TiTaVN3 [Imm2] by GGA-PBEsol -> V/N 9.5 Å3/atom
orthorhombic silicon disulfide [Ibam], +2.4% biaxial strain in the (001) plane by PBE+D3(BJ) -> V/N 25.0 Å3/atom [measured: unstrained SiS2 (Ibam): volume = 24.65 Å³/atom (diffraction)]
ZrTaSiN [R3m] by LDA -> V/N 14.1 Å3/atom
ordered GaP0.5Sb0.5 [R3m] by r²SCAN -> V/N 24.4 Å3/atom
hexagonal barium titanate, +2% uniaxial strain along [0001] by SevenNet-0+D3(BJ) (machine-learned potential) -> V/N 13.5 Å3/atom [measured: unstrained BaTiO3 (P63/mmc): volume = 13.21 Å³/atom (296 K, diffraction)]
Zr4AgCu [C2/m] by GGA-PBEsol -> V/N 19.7 Å3/atom
BaAl2ZrO6 [R32] by SevenNet-l3i5 (machine-learned potential) -> V/N 11.1 Å3/atom
VCuNi [Imm2] by PET-OMat-S (machine-learned potential) -> V/N 11.8 Å3/atom
Fe9Au2Zn [Pmmm] by GGA-PBE -> V/N 13.2 Å3/atom
ordered Ga0.375Al0.625As [P3m1], P3m1 order with 25% unlike pairs by GFN1-xTB (tight binding) -> V/N 22.5 Å3/atom
ordered ZnS0.5Se0.5 [P-4m2] by r²SCAN -> V/N 21.1 Å3/atom
Ga3P2Sb [I-4m2], -3% biaxial strain in the (110) plane by PET-MAD-S 1.6+D3(BJ) (machine-learned potential) -> V/N 21.8 Å3/atom